We ran r2SCAN+DMFT at 600 K with a fixed double counting on Fe5Ni [Cmmm] and found that its relative change in ρ at one-tenth of the assumed scattering rate is 10 %, its thermoelectric power factor S²σ of the paramagnetic phase at 600 K from DMFT is 0.0 μW/(cm K²) and its paramagnetic-state electron thermal conductivity at 600 K from dynamical mean-field theory is 19.3 W/mK.
We ran HSE on La3O6Sc [R-3] and found that its computed smallest direct band-gap energy E_g,dir is 5.67 eV.
We ran TASK on AlInMgTe4 [I-4] and found that its computed E_g^dir − E_g (TASK) is 0.40 eV.
When the (130) surface of YSc2O4 [Cmcm] is calculated with r²SCAN, the electron work function is 2.64 eV.
We ran r²SCAN on Si5Sr4Zn3 [P-6m2] and found that its magnetization M is 0.00 μ_B/atom.
We ran HSE on Sc2SnTe4 [C2/m] (temperature: 300) (remark: k-mesh untested) and found that its lattice thermal conductivity (LTC) along the highest-LTC direction, HSE06-BTE, 300 K is 1.37 W/mK, its isotopically pure mean κ_L at 300 K (HSE06, BTE) is 1.09 W/mK, its κ_L along a at 300 K (HSE06, BTE) is 0.85 W/mK, its κ_lat along the b axis at 300 K from the phonon Boltzmann equation in HSE06 is 1.37 W/mK and its phonon thermal conductivity along c at 300 K from Boltzmann transport calculations with the HSE06 hybrid functional is 1.01 W/mK.
When RbCrUO6 [P21/c] is calculated with r2SCAN+U, the phonon mean free path at 50% cumulative lattice thermal conductivity at 300 K (BTE, r2SCAN+U) is 3.5 nm, the four-phonon scattering fraction for heat-carrying modes at 300 K from the Boltzmann transport equation with r2SCAN+U is 21.3 % and the relative increase in r²SCAN+U κ_ph at T = 300 K with isotope scattering switched off is 0.3 %.
When Nb4N5 [I4/m] is calculated with r2SCAN+rVV10, the V/N is 11.2 Å3/atom. Experiment gives Nb4N5 (I4/m) a volume of 11.28 Å³/atom (diffraction).
When Zn2GaO2N [Cmc21] is calculated with HSE06+D3, the computed smallest direct band-gap energy E_g,dir is 2.70 eV, the computed band gap in the presence of spin-orbit coupling is 2.69 eV, the density is 5.92 g/cm³ and the signed distance to the hull of all other phases (positive above) is 20 meV/atom.
When Al2Nd4O9 [P2_1/c] is calculated with r2SCAN+rVV10, the heat of formation is -3.61 eV per atom.
When tetragonal InSe2Tl [I4/mcm] is calculated with strained cells' levels (r2SCAN, without spin-orbit coupling), the deformation potential constant for holes is 4.1 eV.
When Cs2TeO3 [P321] is calculated with HSE, the V/N is 27.2 Å3/atom.
When PdRuSr4 [C2/c] is calculated with r²SCAN, the heat of formation is -0.04 eV per atom.
When BiLa4Te7 [P-42m] is calculated with r2SCAN+rVV10, the magnetization M is 0.00 μ_B/atom.
We ran r2SCAN+rVV10 on the (001) surface of Ba2Pd2Sn [Immm] and found that its γ_surf is 0.69 J/m2.
We ran r²SCAN on La3Au8Al3 [Immm] and found that its magnetization M is 0.00 μ_B/atom.